DFT results

With PBEsol, we obtain for YScCu$_{2}$O$_{4}$ (P$\bar{3}$m1, no. 164) a computed direct band gap of 2.484 eV.

With DD-r2SCANH, we obtain for CS$_{2}$ (Pbcn, no. 60) a computed direct band gap of 5.672 eV.

With HSE06, we obtain for KPH (P1, no. 1) (+3% uniaxial strain along [100]) a computed direct band gap of 2.953 eV and a harmonic mean of the directional hole effective masses of 2.114 m_0.

Calculations on cubic Bi$_{2}$Sn$_{2}$O$_{7}$ (+2% uniaxial strain along [110]) with AM05 yield a computed direct band gap of 2.921 eV.

With rSCAN, we obtain for Cu2HgSiS2TeSe (P1) a computed direct band gap of 0.509 eV.

With HSE06, we obtain for MgZn$_{2}$O$_{3}$ (P$\bar{3}$m1, no. 164) a computed direct band gap of 3.350 eV. In the lab, MgZn2O3 (alloy, P63mc) shows a band gap of 3.99 eV (film, optical transmission).

With PBEsol, we obtain for C$_{4}$H$_{12}$I$_{4}$N$_{2}$ (P$\bar{1}$, no. 2) (at 6 GPa) a computed direct band gap of 1.567 eV.

Calculations on Fr$_{3}$KBr$_{4}$ (Cmmm, no. 65) (+3% uniaxial strain along [010], other dimensions held) with HSE06 yield a computed direct band gap of 4.905 eV, an E(ε) − E(0) of 2.809 meV/atom and a uniaxial stress (tension positive) of 0.604 GPa.

With evGW@r2SCAN, we obtain for InGa2TeSe2 (P3m1) (-1% biaxial strain in the (0001) plane) a computed direct band gap of 1.555 eV.

Calculations on Li$_{2}$CdSiS$_{2}$Se$_{2}$ (C2, no. 5) with DD-PBE0 yield a computed direct band gap of 3.751 eV.

With TASK, we obtain for CN (Pnnm, no. 58) (at 8 GPa) a computed direct band gap of 5.228 eV.

With r2SCAN, we obtain for HgBe$_{4}$SSe$_{4}$ (R3m, no. 160) a computed direct band gap of 0.989 eV.